Task: estimate the DFT (PBEsol) result for C3HfTa2 in I4/mmm, #139.
Answer: mean atomic volume 11.3 Å^3/atom

Q: What does MACE-MPA-0 (machine-learned potential) give for D022 Al3V (-0.8% uniaxial strain along [110])?
A: The lowest ω_opt(Γ) (< 0 if imaginary) is 199.4 cm⁻¹.

Q: What does PET-OMat-S (machine-learned potential) give for CaMg2Sb2 in P-3m1, #164?
A: The mean atomic volume is 28.9 Å^3/atom.
In the lab, CaMg2Sb2 (P-3m1) shows a volume of 28.51 Å³/atom (diffraction).

Task: estimate the DFT (PBEsol) result for BNb in Cmcm, #63 (on the lattice of WB).
Answer: density of states N(E) averaged over approximately EF ± 0.2 eV 0.213 states/eV per atom, average vF 6.576 10⁵ m/s, intraband plasma frequency ωp (isotropic average) 5.282 eV and (ρλ)_avg over directions 12.87 10⁻¹⁶ Ω m²

Q: What does DFT (PBEsol) give for In2LiPt in Fm-3m, #225?
A: The mean atomic volume is 17.3 Å^3/atom.

Task: estimate the DFT (PBEsol) result for wurtzite HgS (remark: doubtful).
Answer: linear CTE α_avg (300 K) 2.959 ppm/K and α⊥c(300 K) 0.733 ppm/K
When HgS (P3121) is measured, the linear thermal expansion coefficient is 18.1 10⁻⁶/K (in the basal plane, 293 to 473 K). When HgS (zincblende, F-43m) is measured, the linear thermal expansion coefficient is 7.7 10⁻⁶/K (300 K).

Task: estimate the AM05 result for vacancy-ordered double perovskite Cl6Cs2Sn (+1% biaxial strain in the (001) plane, other dimensions held).
Answer: me* 0.71 m₀

Task: estimate the DFT (PBEsol) result for AlAs (remark: doubtful).
Answer: average nearest-neighbour interatomic distance 2.462 angstrom

Task: estimate the DFT (PBEsol) result for CaMgGe2O6 in R-3.
Answer: me* 0.40 m₀

Task: estimate the LAK result for scheelite-type INaO4.
Answer: mean atomic volume 13.8 Å^3/atom
Experiment gives INaO4 (I41/a) a volume of 14.18 Å³/atom (diffraction).

Q: What does DFT (PBEsol) give for AgBaBi in P63/mmc, #194?
A: The length of lattice vector a is 4.921 angstrom, the cell parameter along the c axis is 9.122 angstrom, the crystallographic density Dx is 7.883 g/cc and the average nearest-neighbour interatomic distance is 3.109 angstrom.
Measurements on AgBaBi (P63/mmc) find a = 4.953, c = 9.146 Å (diffraction).

Q: What does DFT (PBEsol) give for MgPt in P-6m2, #187 (remark: without LO-TO splitting)?
A: The highest phonon wavenumber at q = 0 (without LO–TO splitting) is 306 cm⁻¹.

Task: estimate the r2SCAN meta-GGA result for CTaTi in P3m1, #156 (on the lattice of TiWC).
Answer: in-plane ρλ product 8.041 10⁻¹⁶ Ω m² and ρ0λ along c 8.604 10⁻¹⁶ Ω m²

Task: estimate the DFT (PBEsol) result for cubic BP (+3% biaxial strain in the (001) plane).
Answer: VRH shear modulus G 152.1 GPa, Young's modulus (Voigt–Reuss–Hill average) 336.2 GPa, elastic strain energy 23.69 meV/atom, average in-plane stress (tensile positive) 10.52 GPa and ν (Hill average) 0.105
In experiments on unstrained BP (F-43m), the shear modulus is 136 GPa, the Young's modulus is 324 GPa and the Poisson's ratio is 0.15 (polycrystal, derived from nanoindentation modulus and X-ray bulk modulus).

Q: What does PBE+D3 give for rutile GeO2 (at 4 GPa)?
A: The computed electronic band gap is 1.62 eV.
Experimentally, GeO2 (rutile, P42/mnm) at ambient pressure has a band gap of 4.68 eV (10 K, optical absorption).

Task: estimate the DFT (PBE) result for C2GeMo in R3m, #160 (on the lattice of MoSiC2).
Answer: computed electronic band gap 0.00 eV